Simulation summary

lanthanum yttrium oxide (LaYO3) (P-6m2) was studied in DFT-PBE, where its energy of formation equals -3.20 eV per atom.
Y3CuAu2 (P-3m1) was studied in DFT-PBEsol, where its density of states within about 0.4 eV of the Fermi level equals 0.686 states/eV per atom, its shear modulus (Hill average) equals 35.14 GPa, its Young's modulus (Hill average) equals 93.30 GPa, its highest zone-centre vibration of the computed cell equals 148.6 cm⁻¹, its energy of mixing from YCu and YAu in the Pm-3m structure equals 0.019 meV/atom and its Poisson's ratio (Hill average) equals 0.328.
ordered In0.5Ga0.5P (P4/mmm) was studied in MACE-MPA-0 (machine-learned potential), where its elastic constant C44 equals 32.37 GPa, its Poisson's ratio (Hill average) equals 0.287, its longitudinal speed of sound in a polycrystal equals 5.137 km/s, its transverse speed of sound in a polycrystal equals 2.806 km/s and its elastic Debye temperature equals 348.4 K.
HfTaCN (P3m1) (fixed HfZrCN cell) was studied in DFT-r2SCAN, where its resistivity times mean free path, ρλ (in the basal plane) equals 39.45 10⁻¹⁶ Ω m² and its resistivity times mean free path, ρλ (along c) equals 15.14 10⁻¹⁶ Ω m².
Within DFT-PBEsol, magnesium beryllium nitride (MgBe2N2) (P-3m1) (-1% strain applied along the [0001] axis) (remark: without LO-TO splitting) is found to have a top optical phonon of 801 cm⁻¹.
diamond-cubic Ge (Fd-3m) (-0.75% biaxial strain in the (001) plane) was studied in MACE-MPA-0 (machine-learned potential), where its energy relative to the unstrained cell equals 0.971 meV/atom and its mean in-plane stress, positive in tension equals -0.890 GPa.
Within DFT-PBEsol, the Cu-Rh-Pt compound Cu2RhPt (P4mm) is found to have a volume of 12.9 Å³ per atom.
CsCl-type LiAg (Pm-3m) was studied in DFT-PBEsol, where its volume equals 15.0 Å³ per atom. Measurements on it find a volume of 15.90 Å³/atom (diffraction).